With r2SCAN, we obtain for TlSbTeO6 (P312) (+2% biaxial strain in the (0001) plane) a strain normal to the (0001) plane of -2.080 %.
Calculations on CaPdAl6 (P4/mmm) (-1.6% biaxial strain in the (001) plane) with HISS yield a lowest optical phonon at the zone centre (negative if imaginary) of 112.3 cm⁻¹.
With r2SCAN+rVV10, we obtain for TiNiCuAl (F-43m) (+0.5% biaxial strain in the (001) plane) a density of states within about 0.2 eV of the Fermi level of 0.479 states/eV per atom, a mean Fermi velocity of 3.292 10⁵ m/s, an energy relative to the unstrained cell of 0.369 meV/atom and a mean in-plane stress, positive in tension of 0.899 GPa.
With HSE06, we obtain for Ba2HgAsSb (P21/m) a hole mass (harmonic mean over directions) of 0.142 m_e, a shear modulus (Hill average) of 13.67 GPa, a Young's modulus (Hill average) of 35.30 GPa, a Poisson's ratio (Hill average) of 0.291, a longitudinal speed of sound in a polycrystal of 2.782 km/s and a transverse speed of sound in a polycrystal of 1.510 km/s.
With PBEsol, we obtain for Mg2Cd2ZnTe5 (R3m) (+1.12% shear strain between [0001] and [1-100]) a lowest optical phonon at the zone centre (negative if imaginary) of 19.98 cm⁻¹.
Calculations on BaAuIn (P-6m2) with LDA yield an elastic constant C13 of 34.39 GPa, an elastic constant C33 of 43.88 GPa, an elastic constant C44 of 20.23 GPa, a Poisson's ratio (Hill average) of 0.338, a longitudinal speed of sound in a polycrystal of 2.884 km/s and a transverse speed of sound in a polycrystal of 1.427 km/s.
Calculations on bcc tantalum (-1% uniaxial strain along [001]) with EAM (force field) yield a volume of 18.0 Å³/atom. Experimentally, unstrained Ta (Im-3m) has a volume of 18.01 Å³/atom (diffraction).
Calculations on MgZn2S3 (P3m1) (on the lattice of MgCd2S3) with LDA yield a calculated band gap of 1.34 eV.